First-principles data

Task: estimate the HSE06@PBE result for β-cristobalite silicon dioxide (I-42d) ((110) plane strained biaxially by -1.5%).
Answer: computed E_gap 7.84 eV
As measured, unstrained SiO2 (quartz, P3121) has a band gap of 9.0 eV (approximate).

Q: What does PBE0 give for LiZnN (lithium zinc nitride) (F-43m)?
A: The computed E_gap is 2.64 eV.
In experiments on it, the band gap is 1.98 eV (photoacoustic spectroscopy).

Task: estimate the HSE06@PBE result for BaCd2As2 (C2/m).
Answer: computed E_gap 0.91 eV
In experiments on BaCd2As2 (P-3m1), the band gap is 0.73 eV (powder, photoluminescence).

Task: estimate the MS2 result for rutile zinc difluoride (at 9 GPa).
Answer: computed E_gap 3.68 eV
In the lab, ZnF2 (P42/mnm) at ambient pressure shows a band gap of 7.0 eV.

Q: What does PBE0 give for zinc-blende CdTe (F-43m) (-1% uniaxial strain along [111])?
A: The computed E_gap is 2.11 eV.
When unstrained CdTe (zincblende, F-43m) is measured, the band gap is 1.56 eV (300 K).

Q: What does PBE0@PBE give for rock-salt strontium monoselenide (under uniaxial strain of -2.4% in the [110] direction, other dimensions fixed)?
A: The computed E_gap is 3.64 eV.
Measurements on unstrained SrSe (NaCl type, Fm-3m) find a band gap of 3.81 eV (single crystal, 2 K, indirect, X conduction band to Γ valence band).

Q: What does HSE06@PBE give for CaAl2Si2-type BaMg2As2 (P-3m1)?
A: The computed E_gap is 1.71 eV.

Q: What does DFT (r2SCAN) give for CsCl-type caesium iodide (Pm-3m)?
A: The computed E_gap is 4.49 eV.
Experimentally, CsI (Pm-3m) has a band gap of 6.2 eV.

Task: estimate the hybrid DFT (HSE06) result for ordered Na0.5Li0.5NbO3 (R3).
Answer: computed E_gap 5.49 eV

Q: What does DFT (r2SCAN) give for Al1 Mg1 (Fd-3m) (lattice fixed to that of LiAl)?
A: The computed E_gap is 0.00 eV.
Experiment gives unstrained Al1 Mg1 (phase not stated) a band gap of 0 eV (metallic, no gap).

Task: estimate the hybrid DFT (HSE06) result for Al1 B1 P2 (R3m).
Answer: computed E_gap 1.16 eV

Q: What does DFT-PBEsol give for B2 C2 La1 (P4/mbm)?
A: The computed E_gap is 0.00 eV.